First-principles data

* CuF<sub>3</sub> (No. 12), biaxially strained by -1.6% in the (001) plane: PET-OMat-S+D3(BJ) (machine-learned potential) lowest ω<sub>opt</sub>(Γ) (< 0 if imaginary) 151.3 1/cm
* PdTe<sub>2</sub> (No. 58), at the lattice parameters of NiTe<sub>2</sub>: optB88-vdW density of electronic states g(E) within roughly 0.2 eV on either side of the Fermi level 0.528 states/eV per atom
* AuGaSe<sub>2</sub> (No. 84): r²SCAN directionally averaged hole effective mass (harmonic mean) 0.756 m₀
* HgBe<sub>4</sub>S<sub>5</sub> (No. 119): HSE06 cell volume per atom 16 Å³/atom
* ZrAgGa<sub>2</sub> (No. 123), biaxially strained by +1.5% in the (001) plane: r²SCAN lowest ω<sub>opt</sub>(Γ) (< 0 if imaginary) 90.97 1/cm
* BaSrZnO<sub>2</sub>Br<sub>2</sub> (No. 8): r²SCAN mean interatomic distance between barium and its 3 nearest neighbouring atoms 2.590 Å, mean interatomic distance between strontium and its 3 nearest neighbouring atoms 2.458 Å
* MgZrRuAg (No. 99): PET-OMat-S (machine-learned potential) C<sub>44</sub> 46.35 GPa, VRH Poisson's ratio 0.337, longitudinal sound speed in the polycrystalline material 4.253 km s⁻¹, transverse sound velocity v<sub>t</sub> of the polycrystalline aggregate 2.108 km s⁻¹, elastic Debye temperature θ<sub>D</sub> 267.2 K
* Rb<sub>3</sub>AuI<sub>2</sub> (No. 139): LDA elastic Debye temperature θ<sub>D</sub> 110.0 K
* ZnGa<sub>2</sub>SiN<sub>4</sub> (No. 25): HSE06 calculated E<sub>g</sub> 2.4 eV
* NaAl<sub>2</sub>BiO<sub>6</sub> (No. 146): PBEsol compression modulus 147 GPa
* BaRa<sub>3</sub>F<sub>8</sub> (No. 221): r2SCAN+SOC directionally averaged hole effective mass (harmonic mean) 3.399 m₀, RaF<sub>2</sub>–BaF<sub>2</sub> mixing energy (Fm-3m endmembers as reference) 2.251 meV per atom
* CdZnSeTe (No. 160): PET-OMAD-S (machine-learned potential) cell volume per atom 28 Å³/atom
* In3BSbAs3 (Amm2): HSE06 formation energy -0.1 eV/atom
* B2AsSb (P-4m2), +1.5% shear strain between [100] and [001]: LDA calculated min. direct gap 0.901 eV
* MgHgSi<sub>2</sub>P<sub>4</sub> (No. 82): PBEsol direction-averaged optical dielectric constant 11.21, long-wavelength index of refraction (isotropic average) 3.347
* HPbOI (No. 12): r²SCAN calculated E<sub>g</sub> 2.6 eV
* ZrTa<sub>7</sub> (No. 123): HSE06 cell volume per atom 19 Å³/atom
* AuScS<sub>2</sub> (No. 166): PBEsol formation energy -1.2 eV/atom
* Be2Sn2PAs3 (C2), +1.5% biaxial strain in the (001) plane: PBEsol ΔE vs. the undeformed cell 3.953 meV per atom, mean in-plane stress σ<sub>∥</sub> (positive = tensile) 1.951 GPa
* RhIn<sub>2</sub> (No. 36): PBEsol (remark: without LO-TO splitting) highest phonon wavenumber at q = 0 (without LO–TO splitting) 228 1/cm
* TaHfW3 (I4mm): r²SCAN phonon resistivity ρ<sub>ph</sub> perpendicular to c at T = 300 K 9.980 uOhm cm, ρ<sub>ph</sub>(300 K) along c 20.82 uOhm cm, EPC constant λ 0.485, electronic mean free path at T = 300 K 7.283 nm
* Sr<sub>2</sub>NiCuAs<sub>2</sub> (No. 187): r²SCAN phonon resistivity ρ<sub>ph</sub> perpendicular to c at T = 300 K 16.72 uOhm cm, EPC constant λ 0.222, electronic mean free path at T = 300 K 9.851 nm
* YAu<sub>2</sub>In<sub>2</sub> (No. 139): r²SCAN calculated E<sub>g</sub> 0.0 eV
* CsF<sub>2</sub> (No. 139), shear strain of +3.6% between the [110] and [001] directions: HSE06 (remark: doubtful: the cell may not be fully relaxed; without LO-TO splitting) highest phonon wavenumber at q = 0 (without LO–TO splitting) 305 1/cm
* CoGe (No. 62), biaxially strained by -3% in the (010) plane: PBEsol cell volume per atom 13 Å³/atom
* Hf<sub>3</sub>TiC<sub>4</sub> (No. 65): SOGGA calculated E<sub>g</sub> 0.0 eV
* CdZn<sub>4</sub>Se<sub>4</sub>Te (No. 160), biaxially strained by +1.6% in the (11-20) plane: r²SCAN ΔE vs. the undeformed cell 4.297 meV per atom, mean in-plane stress σ<sub>∥</sub> (positive = tensile) 1.704 GPa
* GaS (R-3m), -2% uniaxial strain along [11-20]: revPBE0 calculated E<sub>g</sub> 3.1 eV; vs measured: GaS (3-layer polytype, R-3m): band gap = 2.55 eV (film, room-temperature photoluminescence)
* Sc2ZnAl3 (R-3m): PET-OMat-S (machine-learned potential) (remark: without LO-TO splitting) highest phonon wavenumber at q = 0 (without LO–TO splitting) 436 1/cm
* Y<sub>3</sub>AuCu<sub>2</sub> (No. 123): r²SCAN phonon resistivity ρ<sub>ph</sub> perpendicular to c at T = 300 K 23.88 uOhm cm, ρ<sub>ph</sub>(300 K) along c 30.12 uOhm cm, EPC constant λ 0.478, electronic mean free path at T = 300 K 5.302 nm
* TiGaAl<sub>2</sub> (No. 139): LDA formation energy -0.5 eV/atom
* RbNaSe (No. 129): GAM lowest ω<sub>opt</sub>(Γ) (< 0 if imaginary) 57.58 1/cm, direction-averaged optical dielectric constant 3.877, long-wavelength index of refraction (isotropic average) 1.969, birefringence Δn (n<sub>e</sub> − n<sub>o</sub>) -0.003